SnGeTe₂ (P4/mmm) by PBEsol => V/N 28.5 Å^3/atom
NbMnB (P6̄2m) by PET-OMat-S (machine-learned potential) => V/N 11.2 Å^3/atom
bronze-phase TiO₂ by Buckingham (force field) => V/N 11.9 Å^3/atom; vs measured: TiO2 (P42/mnm): volume = 10.40 Å³/atom (diffraction)
GeSb₂Te₄ (I4̄m2), at p = 1 GPa by RPBE => V/N 32.6 Å^3/atom
Mn₂FePtPd₄ (Pmm2) by MACE-MPA-0 (machine-learned potential) (remark: not the ground state) => V/N 14.9 Å^3/atom
MnRuCo₂Pt₂Ni₂ (P4/mmm), -3.6% biaxial strain parallel to (001) by SevenNet-0 (machine-learned potential) => V/N 12.5 Å^3/atom
TaNbN₂ (Amm2), +0.5% axial strain in the [100] direction by PBE => V/N 10.8 Å^3/atom
KAu₅ (P6/mmm) by MACE-MPA-0 (machine-learned potential) => V/N 22.3 Å^3/atom; vs measured: volume = 20.75 Å³/atom (diffraction)
rock-salt ZrN (Fm3̄m) by optB88-vdW => V/N 12.1 Å^3/atom; vs measured: volume = 11.99 Å³/atom (diffraction)
Ge7C (P3m1) by PBE => V/N 21.1 Å^3/atom
Cd2BiCl (P-6m2) by PBE => V/N 33.5 Å^3/atom
FeS (P6₃/mmc) by PBE => V/N 12.3 Å^3/atom; vs measured: volume = 14.47 Å³/atom (diffraction)
Nb₂CN (Imm2), +3% biaxial strain parallel to (010) by PET-MAD-S 1.6 (machine-learned potential) => V/N 11.8 Å^3/atom
InS (Pnma) by r2SCAN => V/N 23.4 Å^3/atom; vs measured: volume = 23.28 Å³/atom (diffraction)
K₂TaNbO₆ (Fm3̄m) by MACE-MPA-0 (machine-learned potential) => V/N 13.2 Å^3/atom
Pb₂TlTaO₆ (Fm3̄m) by PBE => V/N 14.9 Å^3/atom